Computed values

Crystal, Symmetry, Case, Method, Remark, Result, measured
4H-SiC, P63mc, at 3 GPa, GFN1-xTB (tight binding), -, volume 11.1 Å^3/atom, SiC (R3m) at ambient pressure: volume = 10.35 Å³/atom (diffraction)
silver zinc tin sulfide (Ag2ZnSnS4), I-42m, +2.4% biaxial strain in the (100) plane, PET-OMAD-S (machine-learned potential), -, "ΔE vs. the undeformed cell 4.112 meV per atom; average in-plane normal stress (+ tensile, − compressive) 1.213 GPa", -
CaSrSn2O6, P4/mmm, at 3 GPa, DFT-PBE, -, cell length a 4.062 angstrom; lattice constant c 8.123 angstrom; crystal density 5.712 g/cm³; average nearest-neighbour interatomic distance 2.194 angstrom; avg. NN distance at the Sn site (6 neighbors) 2.031 angstrom, -
Cu2SSe, P3m1, at 15 GPa, DFT-PBEsol, -, mean density of states in a window of roughly ±0.4 eV centred on EF 0.294 states/eV per atom, -
LiScN2I2, P21/c, -, PET-MAD-S 1.6 (machine-learned potential), -, GH 14.24 GPa; modulus of elasticity (Hill average) 37.50 GPa, -
Ti5Mn2Os21, P-3m1, -, DFT-PBE, -, volume 14.3 Å^3/atom, -
SnGeSi2O8, Pmmm, +0.75% shear strain between [100] and [001], DFT-PBE, -, average nearest-neighbour interatomic distance 1.845 angstrom; shortest Si–neighbor distance in the first coordination shell 1.759 angstrom; largest Si–ligand distance in the first coordination shell 1.970 angstrom, -
GaAlNSb, Pmm2, -, LAK, -, mean density of states in a window of roughly ±0.2 eV centred on EF 0.259 states/eV per atom; average vF 8.201 10⁵ m/s, -
Sn5C3, P-43m, -, DFT-PBEsol, -, crystal density 6.521 g/cm³; average nearest-neighbour interatomic distance 2.321 angstrom; cell length a 5.432 angstrom; avg. NN distance at the Sn site (4 neighbors) 2.411 angstrom, -
Fe2CoNi, P4/mmm, +0.5% biaxial strain in the (001) plane, MEAM (force field), -, "ΔE vs. the undeformed cell 0.195 meV per atom; average in-plane normal stress (+ tensile, − compressive) 0.547 GPa", -
NbVO5, Pmn2_1, -, DFT-PBE, -, calculated E_gap 1.84 eV, -
WSSe, P-6m2, -, PBE+D3(BJ), -, crystal density 8.793 g/cm³; average nearest-neighbour interatomic distance 2.472 angstrom; cell length a 3.213 angstrom; lattice constant c 12.46 angstrom; avg. NN distance at the W site (6 neighbors) 2.472 angstrom, -
Ge5Si3, P3m1, -, PBE0, "doubtful: the step to a band edge, which was taken from another method's bands, may not hold here", calculated lowest direct bandgap 1.580 eV, -
CdHgSSe, P3m1, -, DFT-PBEsol, -, volume 26.9 Å^3/atom, -
RuCuAl2, Cmme, -, MACE-MPA-0 (machine-learned potential), without LO-TO splitting, highest phonon wavenumber at q = 0 (without LO–TO splitting) 462 1/cm, -
WMo3S8, P-6m2, -, rVV10, -, crystal density 5.431 g/cm³; average nearest-neighbour interatomic distance 2.437 angstrom; cell length a 3.215 angstrom; lattice constant c 24.88 angstrom; avg. NN distance at the S site (3 neighbors) 2.437 angstrom, -